Computed values

SrPd2P4 [I4/mmm]; r2SCAN-L; mean atomic volume: 19.7 Å³/atom
TiTaMoRu [P4mm, #99]; HSE06; electronic density of states near the Fermi level (within about 0.2 eV): 0.586 states/eV per atom; average Fermi velocity: 4.618 10⁵ m/s
MgCu2GeTe4 [I-42m, #121], external pressure of 6 GPa; HSE06; theoretical E_g (direct): 1.228 eV
Bi3SbS4Te2 [Pm, #6]; rVV10 (remark: doubtful: the cell and its end members may not have kept one structure); ΔE_mix vs. R-3m Bi2S2Te and R-3m Sb2S2Te: -0.923 meV/atom
MoVS2Se2 [P3m1, #156], external pressure of 4 GPa; rVV10; electronic density of states near the Fermi level (within about 0.2 eV): 0.305 states/eV per atom; spin polarization near E_F: -52.52 %; maximum site-projected spin moment: 0.709 μB
ordered Ga0.25Al0.75N [R-3m, #166], (0001) biaxial strain, ε = -3%; MN15; theoretical bandgap energy: 6.98 eV; vs expt.: Ga0.25Al0.75N (alloy, wurtzite, P63mc): band gap = 5.25 eV (film, 300 K, deep-UV photoluminescence)
Ti5Ru [Cmmm, #65], [100] axis strained uniaxially by +3%; rev-vdW-DF2; electronic density of states near the Fermi level (within about 0.2 eV): 1.297 states/eV per atom
Sr2Cd3O5 [Immm], on the lattice of Sr2Zn3O5; PBEsol; lowest zone-center optical phonon frequency (negative if imaginary): -315.5 cm^-1
Li2ZnBr3Cl [Cm]; PET-OMAD-S+D3(BJ) (machine-learned potential); bulk modulus: 20 GPa
HfCo2ZnGe2 [P-3m1, #164]; MACE-MPA-0 (machine-learned potential); VRH shear modulus G: 52.88 GPa; VRH-averaged elastic modulus E: 140.8 GPa; single-crystal elastic constant C11: 260.5 GPa; single-crystal elastic constant C12: 121.8 GPa; single-crystal elastic constant C13: 94.11 GPa; single-crystal elastic constant C33: 162.7 GPa
La3Ga2 [I4/mmm, #139], (001) biaxial strain, ε = +3%; HSEsol; theoretical bandgap energy: 0.00 eV
HfTa2W3C6 [P4mm, #99]; HSE03+SOC; electronic density of states near the Fermi level (within about 0.4 eV): 0.342 states/eV per atom
InNbO4 [P21212, #18]; MS1; formation energy from the elements: -2.27 eV per atom
AlBN2 [P3m1, #156]; HSE06; theoretical E_g (direct): 6.482 eV
Rb2InScS4 [P2/m, #10]; r2SCAN (remark: without LO-TO splitting); highest Γ-point phonon frequency: 304 cm^-1
ZrScRh10 [C2/m, #12], [100] axis strained uniaxially by -0.75%; r2SCAN; lowest zone-center optical phonon frequency (negative if imaginary): 90.12 cm^-1